DFT results

According to r2SCAN, K₄TeO₄ [P1̄] has a volume of 20.1 Å³ per atom.
According to r2SCAN, Tl2Ca3O6 [Pbam] has a volume of 14.1 Å³ per atom. As measured, it has a volume of 14.08 Å³/atom (diffraction).
At the r2SCAN level, Mo₂RhB₂ [Pnnm] shows a volume of 11.1 Å³ per atom.
At the r2SCAN level, pseudocubic Si3P4 [P-43m] shows a volume of 18.8 Å³ per atom.
At the r2SCAN+U level, olivine manganese(III) orthophosphate shows a volume of 11.5 Å³ per atom.
According to r2SCAN, Rb₂NaSmF₆ [Fm3̄m] has a volume of 17.9 Å³ per atom.
At the optB86b-vdW level, NaZr₃Te₆ [P3̄1m] shows a volume of 31.4 Å³ per atom.
At the r2SCAN level, orthorhombic MnFeP [Pnma] shows a volume of 11.6 Å³ per atom.
At the r2SCAN level, CuSe₆Cl₂ [P1̄] shows a volume of 26.9 Å³ per atom.
At the r2SCAN level, BiInSeS₂ [Pnma] shows a volume of 25.6 Å³ per atom.
According to r2SCAN, monoclinic Cu₂SiS₃ has a volume of 17.4 Å³ per atom.
According to r2SCAN, chalcopyrite lithium indium ditelluride [I4̄2d] has a volume of 33.4 Å³ per atom.
According to PBEsol, Pt₇Ge [Fm3̄m] has a volume of 15.0 Å³ per atom.
At the HSE06 level, Rb₂Pt₃S₄ [Fmmm] shows a volume of 25.9 Å³ per atom. In the lab, it shows a volume of 25.59 Å³/atom (diffraction).
At the r2SCANh level, Cu₁₈Sc₁₇AlO₃₆ [P3̄m1] shows a volume of 12.5 Å³ per atom.
According to r2SCAN, CaCu2Al5 [Immm] has a volume of 17.1 Å³ per atom.